Formula & Symmetry & System & Method & Remark & Volume [Å³ per atom] & measured \\
\hline
trigonal GaInCu$_{2}$O$_{4}$ & No. 164 & uniaxial [0001] strain of -2% & DFT (PBEsol) & - & 12.3 & - \\
monoclinic BST50 & No. 8 & ε$_{biax}$ = +1% in the (001) plane & rigid-ion Morse (force field) & doubtful & 12.6 & - \\
hexagonal SnZnS$_{2}$ & No. 187 & at 1 GPa & rev-vdW-DF2 & - & 26.2 & - \\
WMoS3Se & P3m1 & -2.4% uniaxial strain along [0001] & PET-OMat-S+D3(BJ) (machine-learned potential) & - & 17.7 & - \\
HgCo3OF6 & Cmc21 & - & PBE+U & - & 12.4 & - \\
ZrRuP & Pnma & -0.5% uniaxial strain along [001] & PET-MAD-S 1.6 (machine-learned potential) & - & 15.3 & - \\
tetragonal TiAl$_{2}$SrO$_{6}$ & No. 123 & - & DFT (PBE) & - & 10.1 & - \\
monoclinic NiRuGeSi & No. 11 & ε$_{biax}$ = +1.5% in the (010) plane & DFT (PBE) & - & 14.0 & - \\
orthorhombic Ga$_{2}$AlP$_{3}$ & No. 44 & at 8 GPa & GFN1-xTB (tight binding) & - & 20.1 & - \\
monoclinic Cu$_{2}$H$_{2}$OS & No. 6 & ε$_{biax}$ = +0.8% in the (001) plane & optB88-vdW & doubtful: it relaxed to a cell whose proportions differ from the given one's by over 8% & 11.3 & - \\
Zr2PbSiO8 & I-4m2 & - & MACE-MPA-0 (machine-learned potential) & - & 12.9 & - \\
orthorhombic V$_{2}$Ti$_{2}$Si$_{3}$Ge & No. 25 & uniaxial [001] strain of +3% & DFT (PBE) & - & 14.5 & - \\
tetragonal GeSnSTe & No. 123 & at 8 GPa & PET-MAD-S 1.6 (machine-learned potential) & - & 23.6 & - \\
rhombohedral ZrPbTe$_{3}$ & No. 160 & - & rev-vdW-DF2 & - & 32.2 & - \\
Li2V3SbO8 & R-3m & - & PBE+U & - & 11.4 & - \\
delta-tungsten mononitride & No. 187 & at 8 GPa & PET-MAD-S 1.6 (machine-learned potential) & - & 9.9 & WN (P-6m2) at ambient pressure: volume = 10.23 Å³/atom (diffraction) \\
orthorhombic NiFeB$_{2}$ & No. 38 & - & DFT-LDA & - & 7.6 & - \\
β-cristobalite silicon dioxide & No. 122 & - & PW91 & - & 15.6 & SiO2 (P3221): volume = 13.03 Å³/atom (diffraction) \\
monoclinic HfSi$_{3}$O$_{8}$ & No. 12 & - & SevenNet-0 (machine-learned potential) & - & 9.1 & - \\
purple plague (AuAl$_{2}$) & - & - & DFT (PBE) & - & 18.5 & volume = 18.00 Å³/atom (diffraction) \\
WP2 & C2/m & - & DFT (PBE) & - & 14.8 & volume = 14.60 Å³/atom (diffraction) \\
monoclinic ordered Ge$_{0.25}$Si$_{0.75}$O$_{2}$ & No. 5 & ε$_{biax}$ = +1% in the (001) plane & DFT (PBE) & - & 15.7 & - \\
rock-salt cadmium sulphide & - & - & PBE+D3(BJ) & - & 20.0 & CdS (F-43m): volume = 24.81 Å³/atom (diffraction) \\
cubic titania & No. 225 & at 6 GPa & LAK & - & 9.2 & TiO2 (P42/mnm) at ambient pressure: volume = 10.40 Å³/atom (diffraction) \\
trigonal Mo$_{4}$Ti$_{8}$CN$_{3}$ & No. 164 & at 8 GPa & r2SCAN meta-GGA & - & 12.7 & - \\
cubic bismuth scandate & No. 221 & - & DFT (PBEsol) & - & 13.0 & BiScO3 (C2): volume = 13.73 Å³/atom (diffraction) \\
tetragonal Cu$_{2}$NiCoTi$_{4}$ & No. 99 & ε$_{biax}$ = +1.2% in the (110) plane & EAM (force field) & - & 14.8 & - \\
zinc-blende GaN & F-43m & - & GFN1-xTB (tight binding) & - & 12.9 & GaN (P63mc): volume = 11.52 Å³/atom (diffraction) \\
tetragonal Ti$_{2}$SrPbO$_{6}$ & No. 99 & - & DFT (PBEsol) & - & 12.0 & - \\
Na2HPO4 & P21 & +1% uniaxial strain along [010] & r2SCAN meta-GGA & - & 11.2 & - \\
RbI & P63/mmc & at 1 GPa & PBE+D3 & - & 47.7 & RbI (Fm-3m) at ambient pressure: volume = 49.21 Å³/atom (diffraction) \\
trigonal NbSiC$_{2}$ & No. 156 & ε$_{biax}$ = -2.4% in the (0001) plane & PET-OMat-S (machine-learned potential) & - & 12.0 & - \\